{"compound": "GaAl2As3", "space_group": "Imm2", "system": "(010) surface, 12.1 Å film", "method": "PBEsol", "average nearest-neighbor distance [Å]": 2.449, "film thickness (nucleus to nucleus) [Å]": 10.57, "closest atom–atom distance [Å]": 2.432}
{"compound": "TaNbS4", "space_group": "P63/mmc", "method": "optB88-vdW", "formation enthalpy [eV atom⁻¹]": -1.28}
{"compound": "pseudobrookite-type trititanium pentoxide", "method": "SevenNet-0 (machine-learned potential)", "cell volume per atom [Å^3/atom]": 11.8, "measured": "volume = 10.77 Å³/atom (diffraction)"}
{"compound": "tetragonal In3GaTe4 (100)", "space_group": "I-42m, No. 121", "system": "4.1 Å film", "method": "PBE", "remark": "doubtful: it includes the strain energy of another functional's geometry", "γ_surf [J/m²]": 0.16}
{"compound": "monoclinic Na5AgF6", "space_group": "P2/m, No. 10", "system": "neutral missing Na atom (site 3 of 3), 24-atom cell", "method": "WC", "total magnetic moment per cell [Bohr magnetons]": 1, "largest on-site spin moment [Bohr magnetons]": 0.300}
{"compound": "zinc-blende SiGe", "space_group": "F-43m", "method": "WC", "bulk elastic modulus [GPa]": 82}
{"compound": "YSc4InN6", "space_group": "C2", "system": "neutral In-on-Sc antisite (site 1 of 4), 36-atom cell, from the pure elements", "method": "r²SCAN", "formation enthalpy [eV]": 4.60}
{"compound": "Si4C3Ge", "space_group": "Cm", "method": "PBEsol", "closest atom–atom distance [Å]": 1.894}
{"compound": "monoclinic RuNiGeSi (100)", "space_group": "P2_1, No. 4", "system": "4.7 Å film", "method": "vdW-DF", "remark": "doubtful: it includes the strain energy of another functional's geometry", "γ_surf [J/m²]": 1.20}
{"compound": "tetragonal ZrTi4N5", "space_group": "I4/m, No. 87", "method": "PBEsol", "remark": "doubtful: it includes the strain energy of another functional's geometry", "formation enthalpy [eV atom⁻¹]": -1.91}
{"compound": "monoclinic yttrium niobate (100)", "space_group": "P2_1, No. 4", "system": "10.2 Å film", "method": "HSE03", "calculated E_g (direct) [eV]": 3.920, "measured": "YNbO4 (C2/c): optical gap = 4.4 eV (at an unstated temperature, from Tauc plots of transmittance, on a single crystal)"}
{"compound": "cubic Ge4TeS3", "space_group": "Pm-3m, No. 221", "method": "PBE", "Debye temperature from elastic wave velocities [K]": 355.4}
{"compound": "Ga2AlNAs2", "space_group": "I-4m2", "system": "Ge substituting for Ga, 1 in 10", "method": "PBEsol", "calculated HOMO-LUMO energy gap ΔE_HL [eV]": 0.000}
{"compound": "tetragonal LaPd2Ge2", "space_group": "I4/mmm, No. 139", "system": "Ba dopant on a La site, 1 in 5", "method": "r²SCAN", "substitution energy E_sub [eV]": 1.32}
{"compound": "tetragonal Cd3SeTe2 (100)", "space_group": "I-4m2, No. 119", "system": "4.5 Å film", "method": "HSE06", "E_vac − E_VBM [eV]": 5.87}
{"compound": "hexagonal ScAlN2 (11-20)", "space_group": "P-6m2, No. 187", "system": "5.2 Å film", "method": "LDA", "conduction band minimum below the vacuum level [eV]": 2.86}
{"compound": "tetragonal Rh2Cu (101)", "space_group": "I4/mcm, No. 140", "system": "7.3 Å film", "method": "PBE", "γ_surf [J/m²]": 1.25}
{"compound": "D023 ZrAl3", "space_group": "I4/mmm", "system": "(100) surface, 4.0 Å film", "method": "PBEsol", "remark": "doubtful", "near-Fermi-level density of states (DOS, window half-width ≈ 0.2 eV) [states/eV per atom]": 0.688}
{"compound": "fcc Ir", "space_group": "Fm-3m", "system": "Mn substituting for Ir, 1 in 27", "method": "PBEsol", "length of lattice vector a [Å]": 3.824, "⟨d⟩ from the doped site to its 12 NNs [Å]": 2.677, "relative change in volume per atom [%]": -0.700}
{"compound": "tetradymite-type Sb2SeTe2", "space_group": "R-3m", "system": "neutral Se vacancy, under +2% of biaxial strain in the (0001) plane, 35-atom cell, from the pure elements", "method": "PBE+D3", "remark": "doubtful: it includes the strain energy of another functional's geometry", "formation enthalpy [eV]": 1.92}
{"compound": "rhombohedral CsKBr2", "space_group": "R-3m, No. 166", "system": "neutral missing K atom, 28-atom cell", "method": "PBE", "mean outward relaxation of the nearest neighbours around the defect [Å]": 0.291, "greatest distance moved by any host atom [Å]": 0.316}
{"compound": "LiSi2N3", "space_group": "Cmc21", "system": "(110) surface, 13.8 Å film", "method": "PBEsol", "E_vac − E_VBM [eV]": 5.57}
{"compound": "trigonal InGaSb2 (11-20)", "space_group": "P3m1, No. 156", "system": "4.5 Å film", "method": "HSE06", "conduction band minimum below the vacuum level [eV]": 3.55}
{"compound": "CsK3Ag2SbBi", "space_group": "Pm", "method": "r²SCAN+rVV10", "remark": "doubtful: it includes the strain energy of another functional's geometry", "mixing energy relative to K4Ag2SbBi and Cs4Ag2SbBi in the Amm2 structure [meV atom⁻¹]": 13.56}
{"compound": "CuAu-ordered InGaP2", "system": "Cd dopant on an In site, 1 in 8", "method": "PBEsol+D3(BJ)", "remark": "doubtful: it includes the strain energy of another functional's geometry", "substitution energy E_sub [eV]": 0.98}
{"compound": "tetragonal calcium fluoride", "space_group": "I4/mmm, No. 139", "system": "neutral missing F atom, under +1% of biaxial strain in the (001) plane, 24-atom cell", "method": "WC", "total magnetic moment per cell [Bohr magnetons]": 1, "largest on-site spin moment [Bohr magnetons]": 0.026}
{"compound": "monoclinic Mg4PdZn (100)", "space_group": "C2/m, No. 12", "system": "10.1 Å film", "method": "PBE", "average nearest-neighbor distance [Å]": 2.775, "film thickness (nucleus to nucleus) [Å]": 8.228, "closest atom–atom distance [Å]": 2.750}
{"compound": "rhombohedral Nb2CO", "space_group": "R-3m, No. 166", "system": "neutral N in an interstitial position, 28-atom cell, from the pure elements", "method": "r²SCAN", "remark": "doubtful: it includes the strain energy of another functional's geometry", "formation enthalpy [eV]": 0.63}
{"compound": "AgAu", "system": "thin film exposing the (101) face, about 10 Å thick ({111} on the underlying cubic axes), with Pt for the outermost Ag", "method": "PBE", "near-Fermi-level density of states (DOS, window half-width ≈ 0.2 eV) [states/eV per atom]": 0.464}
{"compound": "hexagonal Sc2V (11-20)", "space_group": "P-6m2, No. 187", "system": "4.7 Å film", "method": "PET-OMat-S (machine-learned potential)", "γ_surf [J/m²]": 1.09}
{"compound": "monoclinic Al2PAs", "space_group": "Pm, No. 6", "system": "S dopant on a P site (site 1 of 3), 16.7% S", "method": "SCAN", "remark": "doubtful", "total magnetic moment per cell [Bohr magnetons]": 0.407, "largest on-site spin moment [Bohr magnetons]": 0.017}
{"compound": "ZrTiNb2N4", "space_group": "C2/m", "system": "(010) surface, 6.3 Å film", "method": "PBE", "γ_surf [J/m²]": 2.48}